According to DFT-r2SCAN, Sr2CuSb2O8 (space group C2/m) (on the lattice of Sr2CuP2O8) (remark: doubtful: two programs disagree under PBEsol) has a total magnetic moment per atom of 0.08 Bohr magnetons per atom.
According to GW (G₀W₀@HSE06), BaSrCd4O6 (space group C2/m) has a calculated minimum direct energy gap of 2.396 eV.
According to DFT-PBEsol, Mn₂Sn₂Tm (space group I4/mmm) (at the lattice parameters of TmMn₂Ge₂) has an average DOS within approximately ±0.2 eV of the Fermi level of 2.403 states/eV per atom, a near-EF spin polarization of -79.64 % and a maximum spin magnetic moment on a single atom of 1.920 Bohr magnetons.
At the DFT-PBEsol level, Nb₃W₂ (space group C2/m) (at the lattice parameters of V₃W₂) shows an average DOS within approximately ±0.2 eV of the Fermi level of 0.482 states/eV per atom, a GH of 150.2 GPa, a Young's modulus (Voigt–Reuss–Hill average) of 404.9 GPa, a Poisson's ratio from the Hill-averaged bulk and shear moduli of 0.347, a speed of sound (longitudinal, polycrystalline) of 6.475 km/s and a transverse acoustic velocity vT in polycrystalline form of 3.132 km/s.
According to HSE06+D3, HRhS₂ (space group Pmn2₁) ((010) biaxial strain, ε∥ = +1.6%, ε⊥ = 0) has a calculated band gap Eg of 1.43 eV.
According to DFT-HSE06, Ca₂InLaS₄ (space group Cmmm) has a calculated band gap Eg of 1.22 eV.
At the RPA@r2SCAN level, SrNi2Si2 (space group I4/mmm) shows a formation energy per atom of -0.49 eV per atom.
According to HSE06+D3, C4H6Cl10Si4 (space group P-1) has a volume per atom of 19.9 Å³/atom. Experiment gives it a volume of 18.94 Å³/atom (293 K, diffraction).
According to DFT-PBEsol, ordered MgGa₀.₅Al₁.₅O₄ (space group R3m) (-2.4% isotropic strain within the (10-10) plane) has a volume per atom of 9.3 Å³/atom.
According to GW (G₀W₀@PBEsol), rutile-type ZrO2 (space group P42/mnm) has a calculated minimum direct energy gap of 5.292 eV. Measurements on ZrO2 (monoclinic, P21/c) find a smallest direct gap of 5.3 eV (electron energy loss spectroscopy).
According to DFT-HSE06, Al₄NiTi (space group F222) has a formation energy per atom of -0.26 eV per atom.
At the OFR2 level, PbCdSSe (space group P2/m) (remark: doubtful: it includes the strain energy of another functional's geometry) shows a formation energy per atom of -0.57 eV per atom.
At the DFT (LDA) level, K2NiF4-type FeO₄Sr₂ (two-up, two-down spin sequence) (remark: doubtful) shows a total energy with respect to the ferromagnetically initialised state of 142.6 meV per Fe atom.
At the r2SCAN+rVV10 level, CoNiSn2 (space group P21/m) (remark: doubtful: it includes the strain energy of another functional's geometry) shows a formation energy per atom of 0.13 eV per atom.
According to DFT-PBEsol, ordered Ga₀.₅Al₀.₅P₀.₅As₀.₅ (space group Pmm2) (+1.5% isotropic strain within the (100) plane) has a lowest optical-branch frequency at the BZ center (negative for an imaginary mode) of 96.19 1/cm.
According to DFT-PBEsol, As₃BIn₄Sb₂ (space group R3m) (+1% isotropic strain within the (11-20) plane) has a strain-induced change in total energy of 1.716 meV per atom and an average in-plane stress (σxx + σyy)/2 (tensile > 0) of 1.067 GPa.
According to DFT-PBEsol, ZrSnPtTe6 (space group Cm) (on the lattice of TiSnPtTe6) has an average DOS within approximately ±0.2 eV of the Fermi level of 0.371 states/eV per atom.
At the DFT-r2SCAN level, Pt₃RuSi₄Zr₂ (space group P-4m2) (10 GPa) shows an a of 3.855 angstrom, a cell parameter along the c axis of 10.29 angstrom, a volumetric mass density of 10.65 g/cm^3, an average nearest-neighbor distance of 2.460 angstrom, a minimum distance from Zr to its nearest neighbors of 2.876 angstrom and a first-shell Zr bond distance (max.) of 3.066 angstrom.
At the rev-vdW-DF2 level, As₂O₃ (space group R3m) (-2% [1-100] uniaxial strain) (remark: doubtful: it relaxed to a cell whose proportions differ from the given one's by over 8%) shows a volume per atom of 17.8 Å³/atom. Measurements on unstrained As2O3 (P21/c) find a volume of 16.25 Å³/atom (100 K, diffraction).
At the EV93 level, Ba₂BiO₆Ta (space group R-3) shows an optical absorption threshold at 10 per micron of 3.450 eV, a reflectivity at 589 nm of 17.41 %, a real refractive index (589 nm) of 2.432, an extinction coefficient κ (λ = 589 nm) of 0.000, a real refractive index (193 nm) of 1.777 and an extinction coefficient κ (λ = 193 nm) of 1.392.
At the DFT-PBEsol level, B₅NPSb₃ (space group Cm) shows a volume per atom of 13.9 Å³/atom.
According to DFT-HSE06, Cd₇Se₅Te₂ (space group R3m) has a calculated minimum direct energy gap of 0.962 eV.
According to PET-OMAD-S (machine-learned potential), a two-dimensional structure of Cl₂Zn has a lowest optical-branch frequency at the BZ center (negative for an imaginary mode) of 120.2 1/cm.
At the DFT-r2SCAN level, OSc₂Yb₂ (space group P4/mmm) (8 GPa) shows an average DOS within approximately ±0.2 eV of the Fermi level of 1.135 states/eV per atom.